First-principles data

## Zn2Hg2CdTe5 [I-4m2]
HSE06 results
ΔH_f: -0.47 eV per atom

## InFe2MoN [P4/mmm]
mBEEF results
ΔH_f: -0.06 eV per atom

## Al2RhRu2Mo [P4mm]
r²SCAN results
ΔH_f: -0.58 eV per atom

## TaTl2SI5 [I4mm]
HSE06 results
ΔH_f: -0.73 eV per atom

## Ru3V [Pm-3m]
TM results
ΔH_f: -0.07 eV per atom

## NiPdLaP2 [I-4m2]
HSE06 results
ΔH_f: -1.10 eV per atom

## Ba3SiO [Imma]
BEEF-vdW results
ΔH_f: -1.28 eV per atom

## FrRuCl2F4 [P-1]
r²SCAN results
remark: not the ground state
ΔH_f: -1.96 eV per atom

## Zn2Pd3Nb [P4/mmm]
MACE-MPA-0 (machine-learned potential) results
ΔH_f: -0.49 eV per atom

## Cd4SSeTe2 [Cm]
r2SCAN+D3(BJ)-ATM results
ΔH_f: -0.63 eV per atom

## Li2KSbS4 [I-42m]
GGA-PBEsol results
ΔH_f: -0.89 eV per atom

## AlRh [I41/amd]
GGA-PBEsol results
ΔH_f: -0.73 eV per atom
observed: AlRh (Pm-3m): formation enthalpy = -212.7 kJ/mol (powder, direct synthesis calorimetry)

## AlMg3Ba2 [R-3m]
HSE06 results
ΔH_f: -0.11 eV per atom

## GeBi2Te4 [R3m]
LDA results
ΔH_f: -0.13 eV per atom
observed: GeBi2Te4 (R-3m): formation enthalpy = -114 kJ/mol, or -0.169 eV/atom

## YAlSi [Cmcm]
r2SCAN+D3(BJ) results
ΔH_f: -0.51 eV per atom

## Co2LiP2 [I4/mmm]
HSE06 results
ΔH_f: -0.50 eV per atom

## ZnMgGe2O6 [R3]
GGA-PBEsol results
ΔH_f: -1.98 eV per atom

## AlIn3P2As2 [Cmm2]
r²SCAN results
ΔH_f: -0.45 eV per atom

## PdBaO3 [P6_3mc]
vdW-DF-C09 results
ΔH_f: -1.87 eV per atom

## W3VN4 [Amm2]
vdW-DF-cx results
remark: doubtful: it includes the strain energy of another functional's geometry
ΔH_f: -0.84 eV per atom

## MnCa2O3 [P-3m1]
RPA@r2SCAN results
ΔH_f: -2.81 eV per atom

## MgTiZnGa [Pmmm]
GGA-PBEsol results
ΔH_f: -0.28 eV per atom

## Ni3RuY4 [P4/mmm]
PET-OMat-S (machine-learned potential) results
ΔH_f: -0.37 eV per atom

## NaKGe2H6 [Pm]
PBEsol+D3(BJ) results
remark: doubtful: it includes the strain energy of another functional's geometry
ΔH_f: -0.10 eV per atom

## PtRuP [F-43m]
SevenNet-l3i5 (machine-learned potential) results
ΔH_f: -0.35 eV per atom

## stannite SnHgCu2Se4
AM05 results
ΔH_f: -0.22 eV per atom

## CuAu5 [Cmmm]
PET-OMat-S (machine-learned potential) results
ΔH_f: -0.02 eV per atom

## MgSrTe2 [R-3m]
GGA-PBEsol results
ΔH_f: -1.25 eV per atom

## AgSrSi [P6_3/mmc]
PET-OMat-S (machine-learned potential) results
ΔH_f: -0.33 eV per atom

## Pb8SSe6Te [Cmmm]
r²SCAN results
ΔH_f: -0.65 eV per atom

## HgScRbBr6 [P312]
r²SCAN results
ΔH_f: -1.62 eV per atom

## TiGeSi [Fdd2]
GAM results
ΔH_f: -0.76 eV per atom